Computed values

Within DFT (PBEsol), RuRhCo6 (Pmm2) (+2% biaxial strain in the (001) plane, other dimensions held) is found to have an average nearest-neighbor distance of 2.485 Å, a shortest Rh nearest-neighbour distance of 2.557 Å and a longest center-to-vertex distance in the Rh coordination polyhedron of 2.601 Å.
Within r2SCAN meta-GGA, Ge3SnSe2Te2 (#99) is found to have a cell volume per atom of 26.5 Å3/atom.
Within r2SCAN meta-GGA, Ga (#166) is found to have a cell volume per atom of 21.6 Å3/atom. Measurements on Ga (Cmcm) find a volume of 18.63 Å³/atom (220 K, diffraction).
CdCu2SiSe2Te2 (#42) was studied in DFT (PBEsol), where its bulk modulus B0 equals 61 GPa.